Calculations on hexagonal PtRu9 in P-6m2 with WC yield a D(E) averaged from about 0.2 eV below to about 0.2 eV above EF of 0.852 states/eV per atom.
With optB88-vdW, we obtain for Cr3Pd in Pm-3n a D(E) averaged from about 0.2 eV below to about 0.2 eV above EF of 1.374 states/eV per atom.
With PBEsol+SOC, we obtain for tetragonal Al3Ag3Co2 in P4/mmm a D(E) averaged from about 0.2 eV below to about 0.2 eV above EF of 0.483 states/eV per atom, a largest on-site spin moment of 0.494 μ_B and a largest single-atom μ_orb (magnitude) of 0.026 μ_B.
Calculations on tetragonal CuNpPO in P4/nmm (+2.4% [001] uniaxial strain) with PBEsol yield a D(E) averaged from about 0.2 eV below to about 0.2 eV above EF of 1.335 states/eV per atom, a spin polarization around the Fermi energy of 95.25 %, a largest on-site spin moment of 3.195 μ_B, a strain energy Es of 3.373 meV per atom and an axial stress under uniaxial loading (tensile positive) of 3.496 GPa.
With HISS, we obtain for LuRu2BP in Cmcm a D(E) averaged from about 0.2 eV below to about 0.2 eV above EF of 0.308 states/eV per atom.
With WC, we obtain for monoclinic Ti2CoS4 in C2/m a D(E) averaged from about 0.2 eV below to about 0.2 eV above EF of 0.609 states/eV per atom.
Calculations on orthorhombic GaAlCoY in Cmc2_1 with PBEsol yield a D(E) averaged from about 0.2 eV below to about 0.2 eV above EF of 0.761 states/eV per atom, a Voigt–Reuss–Hill shear modulus of 44.99 GPa, a Hill-averaged Young's modulus of 117.1 GPa, a ν_VRH of 0.301, an isotropic aggregate VP of 5.135 km s⁻¹ and a polycrystalline transverse sound velocity of 2.738 km s⁻¹.
With HSE06, we obtain for tetragonal Bi4HgMgCa2 in I-4m2 (remark: doubtful: the k-mesh, or the interpolation on it, may be too coarse) a D(E) averaged from about 0.2 eV below to about 0.2 eV above EF of 0.075 states/eV per atom.
With r2SCAN, we obtain for cubic Pb2FeZrO6 in Fm-3m a D(E) averaged from about 0.2 eV below to about 0.2 eV above EF of 0.482 states/eV per atom, a spin polarization around the Fermi energy of -36.45 % and a largest on-site spin moment of 2.409 μ_B.
With SCAN, we obtain for rhombohedral AgPt2Mg4 in R-3m (under biaxial strain of -1.6% in the (0001) plane) a D(E) averaged from about 0.2 eV below to about 0.2 eV above EF of 0.348 states/eV per atom.
Calculations on trigonal MoZr2SiC4 in P3m1 with vdW-DF3-opt2 yield a D(E) averaged from about 0.2 eV below to about 0.2 eV above EF of 0.397 states/eV per atom.
With mBEEF, we obtain for monoclinic Al2PtMo4Nb in Pm a D(E) averaged from about 0.2 eV below to about 0.2 eV above EF of 0.597 states/eV per atom.
With HSE06, we obtain for Zr2Sn in P63/mmc a D(E) averaged from about 0.2 eV below to about 0.2 eV above EF of 0.234 states/eV per atom, a Voigt–Reuss–Hill shear modulus of 65.19 GPa, a Hill-averaged Young's modulus of 164.8 GPa, a c11 of 214.8 GPa, a c12 of 88.15 GPa and a c13 of 50.72 GPa.
Calculations on orthorhombic Sc2SbTe in Pmmn with OFR2 yield a D(E) averaged from about 0.2 eV below to about 0.2 eV above EF of 0.490 states/eV per atom.
Calculations on SrMoS3 in Pm-3m with AM05 yield a D(E) averaged from about 0.2 eV below to about 0.2 eV above EF of 0.506 states/eV per atom.
Calculations on rhombohedral SnY4Mg3 in R-3m (-0.8% [11-20] uniaxial strain) with PBEsol yield a D(E) averaged from about 0.2 eV below to about 0.2 eV above EF of 0.773 states/eV per atom, a strain energy Es of 0.334 meV per atom and an axial stress under uniaxial loading (tensile positive) of -0.539 GPa.
Calculations on monoclinic Pt3Rh3IrFe2 in Cm (under biaxial strain of +0.5% in the (010) plane) with r2SCAN (remark: not the ground state) yield a D(E) averaged from about 0.2 eV below to about 0.2 eV above EF of 1.042 states/eV per atom, a spin polarization around the Fermi energy of -0.86 % and a largest on-site spin moment of 3.312 μ_B.
With PBEsol, we obtain for tetragonal RbGeTe2 in I4/mcm (same cell size and shape as RbSnTe2) a D(E) averaged from about 0.2 eV below to about 0.2 eV above EF of 0.374 states/eV per atom.
Calculations on Co3Ni4 in I4/mmm (at 6 GPa) with PBEsol yield a D(E) averaged from about 0.2 eV below to about 0.2 eV above EF of 1.056 states/eV per atom, a spin polarization around the Fermi energy of -71.07 % and a largest on-site spin moment of 1.631 μ_B.
With r2SCAN, we obtain for hexagonal Ti2GeN in P6_3/mmc ([0001]–[1-100] shear strain: +4.5%) a D(E) averaged from about 0.2 eV below to about 0.2 eV above EF of 0.504 states/eV per atom, a strain energy Es of 10.47 meV per atom and a shear stress component of 5.799 GPa.
Calculations on monoclinic SnZrSe2Te2 in P2/m with MGGAC yield a D(E) averaged from about 0.2 eV below to about 0.2 eV above EF of 0.301 states/eV per atom.
Calculations on orthorhombic SnTi3 in Pmmn (+1% [001] uniaxial strain) with PBEsol yield a D(E) averaged from about 0.2 eV below to about 0.2 eV above EF of 1.098 states/eV per atom, a strain energy Es of 0.787 meV per atom and an axial stress under uniaxial loading (tensile positive) of 1.672 GPa.
With PBEsol, we obtain for tetragonal Al4Cu2PtCo in P4mm a D(E) averaged from about 0.2 eV below to about 0.2 eV above EF of 0.291 states/eV per atom, a spin polarization around the Fermi energy of 8.46 %, a largest on-site spin moment of 0.463 μ_B, a magnetocrystalline anisotropy per atom (positive favours an easy axis over an easy plane) of -0.002 meV per atom, a Ku of -0.021 MJ/m³ and an orbital contribution to the magnetic moment of the most magnetic element of 0.017 μ_B.
With WC, we obtain for orthorhombic PbZnAg2Ba in Imm2 a D(E) averaged from about 0.2 eV below to about 0.2 eV above EF of 0.397 states/eV per atom.
Calculations on L21 AlFeCo2 with PBEsol yield a D(E) averaged from about 0.2 eV below to about 0.2 eV above EF of 0.280 states/eV per atom, a mean magnitude of the group velocity on the Fermi surface of 5.997 10⁵ m/s, a spin polarization around the Fermi energy of 56.74 % and a largest on-site spin moment of 2.689 μ_B. Measurements on CoFe0.5Al0.5 (Pm-3m) find an ordered moment of 2.68 μB (film, 10 nm, for Fe, 300 K, XMCD sum rules).
With r2SCAN, we obtain for hexagonal Ni3V in P6_3/mmc a D(E) averaged from about 0.2 eV below to about 0.2 eV above EF of 0.810 states/eV per atom.
Calculations on cubic Pt7Co in Fm-3m (under biaxial strain of -2% in the (001) plane) with r2SCAN+SOC yield a D(E) averaged from about 0.2 eV below to about 0.2 eV above EF of 0.988 states/eV per atom, a largest on-site spin moment of 2.306 μ_B and a largest single-atom μ_orb (magnitude) of 0.051 μ_B.
With AM05, we obtain for tetragonal SnCu3 in I4/mmm a D(E) averaged from about 0.2 eV below to about 0.2 eV above EF of 0.234 states/eV per atom and a mean magnitude of the group velocity on the Fermi surface of 9.450 10⁵ m/s.
Calculations on TaRh3 in I4/mmm with vdW-DF-cx yield a D(E) averaged from about 0.2 eV below to about 0.2 eV above EF of 0.724 states/eV per atom.
With AM05, we obtain for cubic Zn6CuPtBa2 in Fm-3m (remark: doubtful) a D(E) averaged from about 0.2 eV below to about 0.2 eV above EF of 0.631 states/eV per atom.
Calculations on 1T-Nb2CS2 in P-3m1 (at 1 GPa) with LDA yield a D(E) averaged from about 0.2 eV below to about 0.2 eV above EF of 0.261 states/eV per atom.
Calculations on tetragonal ZnIr4Ca2Si3 in P-4m2 with r2SCAN yield a D(E) averaged from about 0.2 eV below to about 0.2 eV above EF of 0.299 states/eV per atom, a Voigt–Reuss–Hill shear modulus of 58.79 GPa, a Hill-averaged Young's modulus of 157.3 GPa, a c11 of 244.8 GPa, a c12 of 110.0 GPa and a c13 of 129.4 GPa.